Calculated properties

AM05 predicts that Li2SO4·H2O (P21, #4) has a cell length a of 5.550 Å, a cell parameter along the b axis of 4.865 Å, a c-axis length of 8.259 Å and a β angle of 106.82 degrees. Experimentally, it has a = 5.448, b = 4.834, c = 8.141 Å (single crystal, 90 K, single-crystal X-ray diffraction, on the paper's own axes).
r²SCAN+D4 gives pyrochlore AgSbO3 a cell length a of 10.256 Å. As measured, AgSbO3 (Fd-3m) has a = 10.244 Å (298 K, diffraction).
vdW-DF2 predicts that Ca12Al14O33 (I-4) has a cell length a of 12.206 Å and a c-axis length of 12.101 Å.
r²SCAN+D3 gives α-MgH2 a cell length a of 4.449 Å and a c-axis length of 2.983 Å. Measurements on it find a = 4.501, c = 3.01 Å (α, rutile).